Computed values

| crystal | symmetry | case | functional | remark | result | lab value |
|---|---|---|---|---|---|---|
| Hf2AlRu3 | P-3m1, trigonal | - | PBEsol | - | volume per atom 15.4 Å³/atom | - |
| InGaPAs | Cm, monoclinic | (010) slab, t_film = 8.2 Å | HSE06@PBE | - | ionisation energy 5.56 eV | - |
| Mo2V2Se3Te5 | Pm, monoclinic | 2D slab, number of layers: 2 | RPBE | doubtful | E_vac − EF 4.60 eV | - |
| WMoS3Te | P3m1, trigonal | Bi dopant on a Te site (Bi(Te)), sublattice concentration 1/4 | PET-MAD-S 1.6+D3(BJ) (machine-learned potential) | - | substitution energy 0.73 eV | - |
| Mg2CdZn3S3Se3 | P31m, trigonal | - | PBE | - | harmonic average of the effective mass of holes over crystal directions 0.459 m₀; isotropic shear modulus μ (Hill approximation) 21.23 GPa; VRH-averaged elastic modulus E 56.24 GPa; highest Γ-point phonon frequency of the simulation cell 332.8 cm-1; mixing energy relative to MgZnSSe and CdZnSSe in the P3m1 structure -1.041 meV atom⁻¹ | - |
| LiAgTaNbO6 | R3, rhombohedral | - | SevenNet-l3i5 (machine-learned potential) | - | C44 22.61 GPa; highest Γ-point phonon frequency of the simulation cell 867.8 cm-1; mixing energy relative to Li2TaNbO6 and Ag2TaNbO6 in the R3 structure 17.78 meV atom⁻¹; Poisson's ratio νH in the Hill approximation 0.330; longitudinal wave velocity of the polycrystalline aggregate 4.522 km/s; speed of sound (shear waves, polycrystal) 2.278 km/s | - |
| CoAl5 | P2/m, monoclinic | (001) slab, t_film = 19.4 Å | PBEsol | - | DOS near EF (about ±0.2 eV) 0.496 states/eV per atom | - |
| chalcopyrite cadmium germanium phosphide | I-42d, tetragonal | - | HSE06+D3(BJ) | - | theoretical energy gap 1.78 eV | band gap 1.8 eV |